Compound	Symmetry	Functional	Average volume per atom [Å3/atom]	experiment
rocksalt SnTe	-	DFT-LDA	30	volume 31.45 Å³/atom (diffraction)
rock-salt CaO	Fm-3m	rigid-ion Morse (force field)	14	volume 13.94 Å³/atom (298 K, diffraction)